Computed values

[DFT-PBEsol] CSi₇ in P3m1: mean atomic volume = 17.5 Å³ per atom
[DFT-PBE] FeCoPd in I4mm: mean atomic volume = 13.0 Å³ per atom
[DFT-PBEsol] D03 Fe₃Ga: mean atomic volume = 11.6 Å³ per atom [experiment: Fe3Ga (Pm-3m): volume = 12.67 Å³/atom (diffraction)]
[DFT-PBEsol] KNa3H4 in Pm-3m: mean atomic volume = 16.2 Å³ per atom
[rVV10] 2H-MoTe₂: mean atomic volume = 26.6 Å³ per atom [experiment: volume = 24.96 Å³/atom (diffraction)]
[DFT-r2SCAN] ZnCdRh4O8 in F-43m: mean atomic volume = 11.7 Å³ per atom
[DFT (LDA)] Bi₂Sb₂S₃Te₃ in Cm: mean atomic volume = 27.7 Å³ per atom
[DFT-PBE] RuCoNi in P3m1: mean atomic volume = 12.1 Å³ per atom
[DFT-PBEsol] BiSbNi2 in P-6m2: mean atomic volume = 17.9 Å³ per atom
[DFT-r2SCAN] CdHgTe₂ in Pmc2₁: mean atomic volume = 35.4 Å³ per atom
[PET-MAD-S 1.6 (machine-learned potential)] PbSi₃C₂Ge₂ in Cmm2: mean atomic volume = 17.0 Å³ per atom
[PET-OMat-S (machine-learned potential)] HfVN2 in Pmmn: mean atomic volume = 10.2 Å³ per atom
[r2SCAN+D3(BJ)-ATM+SOC] Sr2HgSn in I4/mmm: mean atomic volume = 31.8 Å³ per atom
[SevenNet-0 (machine-learned potential)] Te₂GeO₆ in P2₁/c: mean atomic volume = 15.6 Å³ per atom [experiment: volume = 14.81 Å³/atom (293 K, diffraction)]
[DFT-r2SCAN] ZnSnSbP in Cc: mean atomic volume = 26.7 Å³ per atom
[Tersoff (force field)] SiGe₇ in P-43m: mean atomic volume = 22.3 Å³ per atom